{"compound": "Mg2CdS2Se", "space_group": "Cmc21", "system": "(100) surface, 12.3 Å film", "method": "DFT-PBEsol", "computed smallest direct gap [eV]": 2.516}
{"compound": "In2S3", "space_group": "Cmc2_1", "method": "HSEsol", "computed smallest direct gap [eV]": 2.334, "hole mass (harmonic mean over directions) [m_e]": 0.811, "observed": "In2S3 (β, I41/amd): smallest direct gap 2.03 eV (300 K, optical)"}
{"compound": "CdZn3S3Se(010)", "space_group": "Cm", "system": "9.8-Å-thick slab", "method": "N12-SX", "computed smallest direct gap [eV]": 3.313}
{"compound": "SrLaAgSe3(100)", "space_group": "P2_1/m", "system": "22.9-Å-thick slab", "method": "hybrid DFT (HSE06)", "computed smallest direct gap [eV]": 1.971}
{"compound": "Cs4KH5", "space_group": "R-3m", "system": "(11-20) surface, 6.5 Å film", "method": "hybrid DFT (HSE06)", "computed smallest direct gap [eV]": 2.832}
{"compound": "PbClI", "space_group": "P3m1", "method": "HSE12", "computed smallest direct gap [eV]": 3.721}
{"compound": "Ba2PdSe", "space_group": "R-3m", "method": "DFT-PBEsol", "computed smallest direct gap [eV]": 0.751}
{"compound": "BaSe2S", "space_group": "P-42_1m", "method": "HSE03", "computed smallest direct gap [eV]": 1.835}
{"compound": "Rb2NaRhBr6", "system": "(10-10)-oriented slab, thickness ≈ 13 Å, indices referred to the ordered cell, K substituted for the outermost Rb", "method": "hybrid DFT (HSE06)", "computed smallest direct gap [eV]": 3.220}
{"compound": "Rb2MgClBr3(100)", "space_group": "Immm", "system": "12.5-Å-thick slab", "method": "hybrid DFT (HSE06)", "computed smallest direct gap [eV]": 4.952}
{"compound": "PbSnSTe", "space_group": "Cm", "method": "DFT-PBEsol", "computed smallest direct gap [eV]": 0.332}
{"compound": "YCuP(110)", "space_group": "I4_1md", "system": "5.5-Å-thick slab", "method": "DFT-PBEsol", "remark": "doubtful: the gap is so narrow that the bands may be crossed or inverted", "computed smallest direct gap [eV]": 0.267}
{"compound": "Mg2C3(010)", "space_group": "C2/m", "system": "9.3-Å-thick slab", "method": "hybrid DFT (HSE06)", "computed smallest direct gap [eV]": 2.646}
{"compound": "BiTeS(001)", "space_group": "C2/m", "system": "22.5-Å-thick slab", "method": "hybrid DFT (HSE06)", "computed smallest direct gap [eV]": 0.605}
{"compound": "CdGeN2(110)", "space_group": "I-42d", "system": "8.6-Å-thick slab", "method": "DFT (r2SCAN)", "computed smallest direct gap [eV]": 1.319}
{"compound": "SrTeO4", "space_group": "Pbcn", "system": "(100) surface, 8.4 Å film", "method": "HISS", "computed smallest direct gap [eV]": 4.061}
{"compound": "ReSTe", "space_group": "P-1", "method": "HSEsol", "computed smallest direct gap [eV]": 1.436}
{"compound": "Rb2AgCl7(010)", "space_group": "C2/m", "system": "10.3-Å-thick slab", "method": "hybrid DFT (HSE06)", "computed smallest direct gap [eV]": 1.673}
{"compound": "SrCuSeF(100)", "space_group": "P4/nmm", "system": "4.0-Å-thick slab", "method": "N12-SX", "computed smallest direct gap [eV]": 1.818, "observed": "SrCuSeF (P4/nmm): band gap 2.8 eV (film, UV-vis-NIR optical transmission)"}
{"compound": "In3Ga2As5(100)", "space_group": "C2", "system": "14.0-Å-thick slab", "method": "DFT-PBEsol", "computed smallest direct gap [eV]": 0.867}
{"compound": "Ga3P2As(010)", "space_group": "Cc", "system": "5.8-Å-thick slab", "method": "HISS", "computed smallest direct gap [eV]": 1.559}
{"compound": "ZnMoO4", "space_group": "P21/c", "method": "HSE12", "computed smallest direct gap [eV]": 6.458, "observed": "ZnMoO4 (wolframite, P2/c): band gap 3.22 eV"}
{"compound": "Ag2TlAsS4(001)", "space_group": "I222", "system": "12.1-Å-thick slab", "method": "hybrid DFT (HSE06)", "computed smallest direct gap [eV]": 2.648}
{"compound": "NiAs-type BaO", "space_group": "P6_3/mmc", "method": "DFT-PBEsol", "computed smallest direct gap [eV]": 2.446, "observed": "BaO (NaCl type, Fm-3m): smallest direct gap 3.98 eV (single crystal, 2 K, direct gap at X point)"}